Compound; Space group; Case; experiment; Functional; Remark; Result
CdHg4Se3Te2; Imm2; (001) in-plane biaxial strain of +1.6%; -; r2SCAN+rVV10; -; "strain energy 1.540 meV/atom; mean in-plane stress σ∥ (positive = tensile) 0.507 GPa"
LiO; P42/mnm; -1.6% uniaxial strain along [100]; unstrained LiO (P63/mmc): highest zone-centre phonon = 790 cm⁻¹ (powder, Raman); HSE06; without LO-TO splitting; highest phonon wavenumber at q = 0 (without LO–TO splitting) 941 cm⁻¹
Li3BiTe4; Cmmm; -; -; LDA; doubtful: it includes the strain energy of another functional's geometry; heat of formation -0.5 eV atom⁻¹
In2ZrF6; C2/m; -; -; PBEsol; -; "transverse acoustic velocity vT in polycrystalline form 1.322 km s⁻¹; ΘD (elastic) 164.2 K"
Rb4SnGe3Sb2Bi2; Cm; -; -; PET-OMat-S+D3(BJ) (machine-learned potential); -; "G_VRH 13.16 GPa; VRH-averaged elastic modulus E 33.42 GPa; highest Γ-point phonon frequency of the simulation cell 204.8 cm⁻¹; energy relative to the composition-weighted average of Rb2Sn2SbBi and Rb2Ge2SbBi in their P3m1 forms 5.575 meV/atom; polycrystalline Poisson's ratio ν (Hill average) 0.270; polycrystalline P-wave velocity 2.842 km s⁻¹"
marcasite-type RuSb2; -; -; formation enthalpy = -50.39 kJ/mol (powder, high-temperature direct synthesis calorimetry); PET-OMAD-S (machine-learned potential); -; heat of formation -0.3 eV atom⁻¹
CsSnGaF6; P1; uniaxial strain ε = -2.4% along [001]; -; HSE06; -; "strain energy 0.533 meV/atom; uniaxial tensile stress (negative in compression) -0.362 GPa"
ordered Ba0.25Sr0.75S; P4/mmm; -; -; LDA; -; ΘD (elastic) 316.7 K
ordered Na0.5Li1.5Te; P-4m2; -; -; MACE-MPA-0 (machine-learned potential); -; "second-order elastic constant C44 14.58 GPa; polycrystalline Poisson's ratio ν (Hill average) 0.214; polycrystalline P-wave velocity 3.584 km s⁻¹; transverse acoustic velocity vT in polycrystalline form 2.161 km s⁻¹; ΘD (elastic) 240.5 K"
Na3Sr3AsSb2; P-62m; at 3 GPa; -; DSH; -; calculated lowest direct band-gap energy E_dir 1.994 eV
K2AlF6; P-3m1; -; -; WC; -; volume per atom 13 Å^3/atom
wurtzite Si0.5Ge0.5; P63mc; (0001) in-plane biaxial strain of +2.4%; Si0.5Ge0.5 (alloy, amorphous): optical gap = 1.45 eV (film, hydrogenated a-Si,Ge:H, about 50 at.% Ge, glow discharge, Tauc plot); MS1; -; calculated bandgap 0.7 eV
ordered AlP0.8As0.2; I-4m2; -; -; GFN1-xTB (tight binding); -; lowest ω_opt(Γ) (< 0 if imaginary) 70.66 cm⁻¹
HfZrN2O; I4mm; -; -; PBEsol; without LO-TO splitting; highest phonon wavenumber at q = 0 (without LO–TO splitting) 775 cm⁻¹
TiNbCN; I-4m2; -; -; PET-MAD-S 1.6 (machine-learned potential); -; bulk modulus 263 GPa
BaSrBiAsO6; R3; -; -; HISS+SOC; -; calculated bandgap 3.0 eV
SrPtAs; P-6m2; -; -; vdW-DF2; -; "basal-plane ρλ 13.23 10⁻¹⁶ Ω m²; ρλ figure of merit for c-axis transport 31.98 10⁻¹⁶ Ω m²"
InGa2Al3P6; P-4m2; P = 1.5 GPa; -; PET-OMAD-S (machine-learned potential); -; volume per atom 21 Å^3/atom
beta-NaS; -; -; -; HSE06; -; highest Γ-point phonon frequency of the simulation cell 472.3 cm⁻¹
Ga3AlP2As2; R3m; (11-20) in-plane biaxial strain of +2%; -; BLYP; -; calculated lowest direct band-gap energy E_dir 0.720 eV
In5AlP4As2; P3m1; +2.4% biaxial strain in (0001), no Poisson relaxation; -; r²SCAN; -; lowest ω_opt(Γ) (< 0 if imaginary) 34.05 cm⁻¹
Sc2S2Te; Immm; -; -; r²SCAN; -; lowest ω_opt(Γ) (< 0 if imaginary) 54.83 cm⁻¹
CdAlInO4; Imma; -; -; r2SCAN+D3(BJ); doubtful; hole effective mass (harmonic mean over directions) 1.449 m_e
h-BN-type MgO; -; P = 4 GPa; MgO (Fm-3m) at ambient pressure: volume = 9.34 Å³/atom (diffraction); PET-OMat-S (machine-learned potential); -; volume per atom 11 Å^3/atom
Te2Se; P63mc; -; -; rVV10; -; lowest ω_opt(Γ) (< 0 if imaginary) 22.47 cm⁻¹
KHCl2; I4/mcm; -; -; PBEsol; doubtful; hole effective mass (harmonic mean over directions) 1.294 m_e
ordered Zr0.5Hf0.5Zn2; F-43m; lattice fixed to that of ZrTiZn4; -; PBEsol; -; DOS within ~0.2 eV of EF 1.163 states/eV per atom
ordered Mg0.8Zn0.2O; R-3m; -; -; PET-OMAD-S (machine-learned potential); -; "lowest ω_opt(Γ) (< 0 if imaginary) 113.4 cm⁻¹; average κL at room temperature 12.04 W/(m·K); κL perpendicular to c at room temperature 14.64 W/(m·K); κL,c(300 K) 6.836 W/(m·K); average lattice thermal conductivity of the isotopically pure crystal at room temperature 12.67 W/(m·K)"
body-centered cubic Nb; -; uniaxial strain ε = +0.75% along [001]; -; HSE03+SOC; -; "DOS within ~0.2 eV of EF 1.346 states/eV per atom; average band velocity magnitude at EF 6.266 10⁵ m/s"
Nb5Ag; Cmmm; uniaxial strain ε = -1.5% along [100]; -; r²SCAN; -; "unit-cell parameter a 4.617 Å; b-axis length 13.59 Å; c lattice constant 3.396 Å; density 8.920 g/cm³; mean nearest-neighbour (NN) spacing 2.807 Å; d_min(Nb–first shell) 2.784 Å"
CaRuO4; I41/a; +1% biaxial strain in (001), no Poisson relaxation; -; r²SCAN; -; "maximum atom-resolved spin moment 0.906 μ_B; strain energy 1.697 meV/atom; mean in-plane stress σ∥ (positive = tensile) 2.054 GPa"
RhPt2Zn; I-4m2; -; -; PBEsol; -; ΘD (elastic) 303.1 K